According to GAM, PtPd2NiGe2 (P-4m2) has an atomic volume of 15.0 A^3/atom.
According to r2SCAN+rVV10, CoPtSe4 (P2/m) has a formation enthalpy of -0.38 eV per atom.
According to MS-PBEl, Hf2RuRh (Fm-3m) (remark: doubtful) has a mean Fermi velocity ⟨vF⟩ of 4.225 10⁵ m/s.
According to MS-B86bl, hafnium germanate (HfGeO4) (Cmmm) (under an applied pressure of 20 GPa) has an atomic volume of 10.3 A^3/atom. In the lab, HfGeO4 (I41/a) at ambient pressure shows a volume of 10.34 Å³/atom (diffraction).
At the revTPSS level, LiBaOH (P4/nmm) (remark: doubtful: it includes the strain energy of another functional's geometry) shows a formation enthalpy of -1.60 eV per atom.
According to AM05, Ru2NiAl3 (P4/mmm) has an atomic volume of 12.8 A^3/atom.
At the r2SCAN meta-GGA level, Cu4As (I4/m) (ε_[110] = +1.2%, uniaxial) shows a lowest zone-center optical phonon frequency (negative if imaginary) of 111.4 cm-1.
At the HISS level, Sc5Co4Ni (P4/mmm) (+1.6% uniaxial strain along [100]) shows a net spin moment of 0.17 μB per atom.
According to r2SCAN meta-GGA, RbIBr2 (P63/mmc) (remark: without LO-TO splitting) has a top zone-centre optical mode of 203 cm-1.
At the DFT-LDA level, MgGa2SnAs4 (I-42m) (remark: doubtful: the gap is so narrow that the bands may be inverted) shows an electron band mass of 0.02 mₑ.
At the DFT-LDA level, BaRhCoP2 (I-4m2) (remark: doubtful: it includes the strain energy of another functional's geometry) shows a formation enthalpy of -0.94 eV per atom.
According to PBEsol+D3(BJ)-ATM, ScInS2 (P6_3/mmc) ((0001) plane strained biaxially by -3%) has a lowest zone-center optical phonon frequency (negative if imaginary) of 40.40 cm-1.
At the r2SCAN meta-GGA level, CaYPd2 (P4/mmm) shows an atomic volume of 21.7 A^3/atom.
According to HSE06 hybrid DFT, Au3PSe4 (Pmn2_1) has a formation enthalpy of -0.01 eV per atom.
According to DFT-LDA, RbK2Cu3AsP (R3m) (remark: doubtful) has a mean clamped-ion dielectric constant of 8.437 and a polarization-averaged long-wavelength refractive index of 2.905.
According to GGA-PBEsol, Hf2MoPd (Fm-3m) has a formation enthalpy of -0.43 eV per atom.
At the vdW-DF level, Na2HfI6 (R-3) (remark: doubtful) shows an electron band mass of 1.82 mₑ.
According to MACE-MPA-0 (machine-learned potential), antiperovskite Sr3SnO (Pm-3m) ((001) plane strained biaxially by +2.4%) has an elastic strain energy of 8.986 meV per atom and an average in-plane stress (tensile positive) of 2.080 GPa.
At the HSE06 hybrid DFT level, LaScPt2Zn (I-4m2) ((001) plane strained biaxially by -3%) shows a theoretical bandgap of 0.00 eV.
According to PBEsol+DMFT, TiRh3 (R-3m) has a largest lasting magnetic moment of any d shell in the paramagnetic regime of 0.066 μB, a largest instantaneous d-shell magnetic moment of 1.556 μB and a quasiparticle mass enhancement factor m*/mb of 1.143.
At the PBEsol+DMFT level, Hf5VPd4 (Cmmm) shows a theoretical bandgap of 0.00 eV.
At the HSE06 hybrid DFT level, BaCu2O2 (I41/amd) shows a theoretical direct band gap of 2.580 eV.
According to HSE06 hybrid DFT, Y2PdAg (Amm2) has a lowest zone-center optical phonon frequency (negative if imaginary) of 85.04 cm-1.
According to GGA-PBEsol, CaAl2Te4 (Cccm) has a S-wave velocity of the polycrystalline material of 1.886 km s⁻¹ and an elastic Debye temperature θD of 200.0 K.